[HSE06+D3] lead germanate (Pb₅Ge₃O₁₁) (space group P3, trigonal): calculated band-gap energy = 3.44 eV; vs measured: band gap = 3.2 eV (single crystal, approximate)
[DFT (r2SCAN)] tetragonal bismuth oxyiodide: formation energy per atom = -1.05 eV/atom
[vdW-DF3-opt2] D03-ordered triiron aluminide: compression modulus = 187 GPa; vs measured: bulk modulus = 147 GPa (sound velocities)
[G0W0 and the Wannier-Mott model, for the lowest exciton, which may be dark or indirect] alpha-SnSe (space group Pnma), on the r2SCAN+rVV10 structure (remark: estimated for the indirect exciton, with the direct one at 1.51 eV, and with the binding by the Wannier–Mott model): calculated optical (excitonic) gap = 1.27 eV; vs measured: band gap = 0.9 eV (approximate)